Calculated properties

## GaIn3P2As2 (space group No. 115), +1.5% [100]/[001] shear strain
rev-vdW-DF2 results
computed VBM–CBM gap: 0.00 eV

## CaPbPt3O8 (space group R3m)
SevenNet-0 (machine-learned potential) results
bulk modulus B_0: 117 GPa

## CoKF3 (space group No. 123)
GGA-PBEsol results
V/N: 13.0 Å3/atom
experiment: CoKF3 (Pm-3m): volume 13.49 Å³/atom (diffraction)

## GaAgY2 (space group No. 123), at 1.5 GPa
GGA-PBEsol results
remark: without LO-TO splitting
ω_max(Γ): 163 1/cm

## La2ScInO6 (space group P4/mmm)
GGA-PBEsol results
remark: doubtful
hole eff. mass (directional harmonic avg.): 0.633 m_0

## BeZn2S2Se (space group Imm2)
GLLB-SC results
hole eff. mass (directional harmonic avg.): 0.438 m_0

## Al9CdMnMo (space group No. 187)
PET-OMat-S (machine-learned potential) results
shear modulus (VRH average): 10.71 GPa
VRH-averaged elastic modulus E: 30.62 GPa
second-order elastic constant C11: 124.5 GPa
second-order elastic constant C12: 72.36 GPa
second-order elastic constant C13: 52.08 GPa
second-order elastic constant C33: 80.99 GPa

## Pt2Fe (space group No. 139)
GGA-PBE results
remark: without LO-TO splitting
ω_max(Γ): 254 1/cm

## SnSi4C5 (space group No. 160), uniaxially strained by -2.4% along [1-100]
PET-OMat-S (machine-learned potential) results
V/N: 11.4 Å3/atom

## Pd2PtCoSi4 (space group No. 6)
PET-OMat-S (machine-learned potential) results
bulk modulus B_0: 160 GPa

## CdPd2 (space group No. 194)
PET-MAD-S 1.6 (machine-learned potential) results
V/N: 17.1 Å3/atom

## WMo2 (space group C2/m), +2% biaxial strain in the (001) plane
GGA-PBEsol results
distance from tungsten to the furthest atom in its first coordination sphere: 2.776 Å
strain component in the direction normal to (001): -1.685 %

## MoHfSe2Te2 (space group No. 156)
rev-vdW-DF2 results
electronic DOS in a window of about ±0.2 eV centered on the Fermi energy: 0.338 states/eV per atom

## Ca3AsF3 (space group Pm-3m)
GGA-PBEsol results
remark: without LO-TO splitting
ω_max(Γ): 354 1/cm

## AlGaN2 (space group No. 156), P3m1 ordered phase, 38% dissimilar pairs
GGA-PBE results
computed VBM–CBM gap: 2.61 eV

## OsFeSr2O6 (space group No. 123), P4/mmm ordered phase, 33% dissimilar pairs
DFT-LDA results
remark: doubtful: it includes the strain energy of another functional's geometry
energy relative to the Fm-3m ordering: -19.75 meV atom⁻¹